Computed values

Cu7GeO8 (space group Cm, monoclinic) / rev-vdW-DF2 / calculated density 6.051 g/cc / average nearest-neighbor distance 1.945 Å / unit cell dimension a 5.607 Å / b-axis lattice constant 3.821 Å / cell parameter along the c axis 16.75 Å / ∠(a, c) of the conventional cell 99.26 deg
MoSeTe (space group Pmmn, orthorhombic) / DFT (PBE) (remark: doubtful) / effective mass of electrons 0.81 m_0
willemite-II silicon nitride, under uniaxial strain of +2.4% in the [001] direction / GFN1-xTB (tight binding) / cell volume per atom 10 Å³ per atom; vs expt.: unstrained Si3N4 (P63/m): volume 10.39 Å³/atom (150 K, diffraction)
GeSiCSn (space group Pm, monoclinic), -1.5% biaxial strain in (010), no Poisson relaxation / DFT (PBEsol) / average nearest-neighbor distance 2.085 Å / shortest Si–neighbor distance in the first coordination shell 1.830 Å / distance from Si to its farthest first-shell neighbor 1.874 Å